hybrid DFT (HSE06) predicts that Cd2Sn2As2BiSb [C2] (at 1 GPa) (remark: doubtful: the gap is so narrow that the bands may be crossed or inverted) has a calculated lowest direct band-gap energy E_dir of 0.150 eV. DFT (r2SCAN) predicts that BeCdSe2 [Cm] (at 1.5 GPa) has a calculated lowest direct band-gap energy E_dir of 2.088 eV. hybrid DFT (HSE06) predicts that AlBN2 [P-4m2] has a calculated lowest direct band-gap energy E_dir of 4.399 eV. DFT (r2SCAN) predicts that K2Na2TiTe4 (potassium sodium titanium telluride) [C222, #21] (+1% biaxial strain in the (100) plane) has a calculated lowest direct band-gap energy E_dir of 1.560 eV. hybrid DFT (HSE06) predicts that B2NP [P-4m2, #115] (+3% biaxial strain in the (110) plane, other dimensions held) has a calculated lowest direct band-gap energy E_dir of 2.266 eV. PBE0 predicts that KMgZnBO3Br2 [R3, #146] has a calculated lowest direct band-gap energy E_dir of 6.298 eV. RS-DDH gives Rb2Na2SeTe [P4mm, #99] a calculated lowest direct band-gap energy E_dir of 3.513 eV. PBE0 predicts that NaTlInNbTe4 [I222] has a calculated lowest direct band-gap energy E_dir of 2.198 eV. GLLB-SC predicts that BN [Fmm2] (+5.4% shear strain between [001] and [010]) has a calculated lowest direct band-gap energy E_dir of 7.309 eV. Experimentally, BN (hexagonal (layered), P63/mmc) has a smallest direct gap of 6.42 eV (film, 300 K, photocurrent excitation spectroscopy). DFT (LDA) predicts that Cd5SeTe4 [R3m] (-3% biaxial strain in the (0001) plane) (remark: doubtful: the gap is so narrow that the bands may be crossed or inverted) has a calculated lowest direct band-gap energy E_dir of 0.085 eV. Experimentally, unstrained Cd5SeTe4 (alloy, F-43m) has a band gap of 1.43 eV (photoluminescence). r2SCAN+SOC gives Sr3V2O8 [R-3m] (+3% biaxial strain in the (10-10) plane, other dimensions held) a calculated lowest direct band-gap energy E_dir of 4.175 eV. Experimentally, unstrained Sr3V2O8 (R-3m) has an optical gap of 3.75 eV (powder, diffuse reflectance edge). hybrid DFT (HSE06) predicts that Zn5S4Te [I-4m2, #119] has a calculated lowest direct band-gap energy E_dir of 2.139 eV and a mh* (harmonic average over directions) of 0.467 mₑ. TASK gives CaBeSbH [P3m1] a calculated lowest direct band-gap energy E_dir of 2.529 eV. N12 gives Sn3GeO8 [P-4m2, #115] (+2% biaxial strain in the (110) plane, other dimensions held) a calculated lowest direct band-gap energy E_dir of 1.308 eV. r2SCAN50 gives α-CdP2 (-1.5% uniaxial strain along [010], other dimensions held) a calculated lowest direct band-gap energy E_dir of 4.664 eV. Measurements on unstrained CdP2 (P43212) find a band gap of 2.02 eV (single crystal, 293 K). r2SCAN+rVV10 gives Pb3Zn2Se5 (lead zinc selenide) [R3m, #160] (-1% biaxial strain in the (0001) plane) a calculated lowest direct band-gap energy E_dir of 1.100 eV.